First-principles data

Task: estimate the PET-OMat-S (machine-learned potential) result for AlBBi2 [R3m] (at 3 GPa).
Answer: mean atomic volume 25.9 Å3/atom

Q: What does LDA give for rhombohedral GaBAs₂ [R3m, #160] (P = 12 GPa)?
A: The mean atomic volume is 16.1 Å3/atom.

Task: estimate the PBE result for TaIr3O8 [Cmmm].
Answer: mean atomic volume 11.3 Å3/atom

Q: What does SevenNet-l3i5 (machine-learned potential) give for K2CoI4 [P21/m] (-0.8% biaxial strain in the (001) plane)?
A: The mean atomic volume is 42.9 Å3/atom.

Q: What does PET-MAD-S 1.6 (machine-learned potential) give for tetragonal VZn₂Al [P4/mmm, #123]?
A: The mean atomic volume is 13.7 Å3/atom.

Q: What does PBEsol give for triclinic In₈HfSiO₁₆ [P-1, #2] (P = 6 GPa)?
A: The mean atomic volume is 12.6 Å3/atom.

Q: What does r²SCAN give for monoclinic Cs₄As₃Cl₃ [Cm, #8] (ε_biax = -2% in the (001) plane)?
A: The mean atomic volume is 41.2 Å3/atom.

Q: What does r²SCAN give for CsCl-type ruthenium monosilicide [Pm-3m, #221]?
A: The mean atomic volume is 12.4 Å3/atom.

Task: estimate the r²SCAN result for orthorhombic VMo₂NbO₈ [Pmmm, #47] (remark: doubtful).
Answer: mean atomic volume 10.9 Å3/atom

Task: estimate the LDA result for rhombohedral Ga₂Se₂Te [R-3m, #166].
Answer: mean atomic volume 22.6 Å3/atom
In the lab, Ga2Se2Te (I41md) shows a volume of 28.26 Å³/atom (diffraction).

Task: estimate the PBEsol result for monoclinic rubidium hydroxide [P2₁/m, #11] (ε_biax = -0.75% in the (010) plane).
Answer: mean atomic volume 16.3 Å3/atom

Task: estimate the PBEsol result for HfTiGe2 [Cmmm].
Answer: mean atomic volume 16.9 Å3/atom

Task: estimate the SevenNet-l3i5 (machine-learned potential) result for rhombohedral AgTiS₂ [R3m, #160].
Answer: mean atomic volume 17.6 Å3/atom

Q: What does PET-MAD-S 1.6 (machine-learned potential) give for tetragonal In₂ScAlN₄ [I-42m, #121]?
A: The mean atomic volume is 13.9 Å3/atom.

Task: estimate the SevenNet-0 (machine-learned potential) result for rhombohedral GaInO₃ [R-3, #148].
Answer: mean atomic volume 11.6 Å3/atom
Experimentally, GaInO3 (P63/mmc) has a volume of 11.42 Å³/atom (diffraction).

Q: What does rev-vdW-DF2 give for GePb6C7 [R3m]?
A: The mean atomic volume is 17.8 Å3/atom.

Q: What does MACE-MPA-0 (machine-learned potential) give for orthorhombic MgHg₂Zn₂S₅ [Imm2, #44]?
A: The mean atomic volume is 23.3 Å3/atom.

Q: What does PET-MAD-S 1.6 (machine-learned potential) give for Pb2SeTe [Pm] (+1.5% biaxial strain in the (010) plane)?
A: The mean atomic volume is 33.1 Å3/atom.

Task: estimate the MACE-MPA-0 (machine-learned potential) result for monoclinic LuInGaAlO₆ [Cm, #8].
Answer: mean atomic volume 11.9 Å3/atom

Q: What does PBE give for rock-salt LaP [Fm-3m]?
A: The mean atomic volume is 27.7 Å3/atom.
In the lab, it shows a volume of 27.18 Å³/atom (diffraction).

Q: What does PBEsol give for tetragonal GdAgSSe [I4₁md, #109]?
A: The mean atomic volume is 22.7 Å3/atom.

Task: estimate the PBE result for monoclinic HfW₃Si₃Ge [Pm, #6].
Answer: mean atomic volume 15.3 Å3/atom

Task: estimate the PBE result for orthorhombic Hf₃AlN [Cmcm, #63].
Answer: mean atomic volume 16.8 Å3/atom

Task: estimate the AM05+U result for tetragonal MgMnTe₂ [P-4m2, #115].
Answer: mean atomic volume 33.3 Å3/atom

Q: What does GFN1-xTB (tight binding) give for W3MoS4Se4 [Pm]?
A: The mean atomic volume is 18.0 Å3/atom.

Task: estimate the WC result for orthorhombic KNaSe [Pnma, #62].
Answer: mean atomic volume 27.6 Å3/atom
As measured, it has a volume of 28.00 Å³/atom (diffraction).

Q: What does MACE-MPA-0 (machine-learned potential) give for rhombohedral Ti₃Nb₂C₂N₃ [R3m, #160] (ε_biax = +1.5% in the (0001) plane)?
A: The mean atomic volume is 10.5 Å3/atom.

Q: What does r²SCAN give for TaSi [Cmmm]?
A: The mean atomic volume is 15.6 Å3/atom.

Task: estimate the PBEsol result for tetragonal NaBiSSe [I4₁md, #109].
Answer: mean atomic volume 24.4 Å3/atom

Task: estimate the PBEsol result for monoclinic In₄Ga₃As₃Sb₄ [Cm, #8] (P = 1.5 GPa).
Answer: mean atomic volume 28.4 Å3/atom

Task: estimate the LDA result for tetragonal MgSnO₂ [P4/nmm, #129].
Answer: mean atomic volume 16.6 Å3/atom

Task: estimate the r²SCAN result for tetragonal Co₂PtSi₆ [I4/mmm, #139].
Answer: mean atomic volume 13.6 Å3/atom